{"compound": "Si in Ge(001) under Bi at Δμ = −0.05 eV", "method": "DFT (r2SCAN)", "surface free energy γ_s [J/m^2]": 0.377, "threshold chemical potential for clearing [eV]": -0.729, "average surface stress τ_avg [N/m]": -0.345, "distance from a phase boundary [eV]": 0.68, "segregation energy E_seg [eV]": 0.0793}
{"compound": "orthorhombic Ru2P(210) surface", "space_group": "Pnma, orthorhombic", "method": "PET-MAD", "energy of the CO dissociation transition state, optimised and evaluated with a machine-learned interatomic potential [eV]": 0.69, "machine learning force field (MLFF) energy of nondissociative CO adsorption at MLFF-relaxed geometries [eV]": -2.26, "E_ads(dissociated CO, adjacent fragments, MLIP//MLIP) [eV]": -0.41}
{"compound": "Tl2Zn3S4", "space_group": "Ibam", "method": "DFT (r2SCAN)", "density [g/cm^3]": 5.89, "energy above the convex hull of competing phases [meV atom⁻¹]": 67, "cohesive energy of the solid [eV/atom]": 3.00}
{"compound": "HfO2: monoclinic HfO2 with 1 F and 2 H added, and 1 O removed, in charge state +1, structure 2c8da3", "method": "PBEsol", "E − E_start [eV]": 0.29}
{"compound": "hexagonal MoP(0001) surface", "method": "DFT-PBE", "surface energy σ [J/m^2]": 2.38}
{"compound": "orthorhombic Ca3AlN3", "space_group": "Pnma, orthorhombic", "method": "the study of doping limits (r²SCAN, against HSE06's band edges)", "p-type Fermi level limit above E_v [eV]": 0.54, "E_CBM − E_pin for n-type doping [eV]": 0.80}
{"compound": "rhombohedral ThIr3", "space_group": "R-3m, rhombohedral", "method": "DFT-PBE", "density [g/cm^3]": 18.10, "energy above the convex hull of competing phases [meV atom⁻¹]": -17, "cohesive energy of the solid [eV/atom]": 7.74, "density of states at the Fermi level [per eV per atom]": 0.69}
{"compound": "orthorhombic BaAg2SnS4", "space_group": "I222, orthorhombic", "method": "r²SCAN+rVV10", "atomic volume [A^3/atom]": 24.7, "measured": "volume = 24.78 Å³/atom (diffraction)"}
{"compound": "MgAgAs-type YbPdSb", "method": "r²SCAN+rVV10", "atomic volume [A^3/atom]": 23.3, "measured": "volume = 22.58 Å³/atom (diffraction)"}
{"compound": "chalcopyrite CuAlTe2", "method": "HSE06+D3", "E_form [eV/atom]": -0.41}
{"compound": "cubic YRu", "space_group": "Pm-3m, cubic", "method": "DFT-PBE", "density [g/cm^3]": 7.99, "cohesive energy of the solid [eV/atom]": 5.73, "density of states at the Fermi level [per eV per atom]": 0.81}
{"compound": "Ca on 3-plane ZnS on Si(110)", "method": "DFT-PBEsol", "log10 of the gap-state density at midgap [per eV and cm²]": 13.06, "W_sep [J/m^2]": 1.28}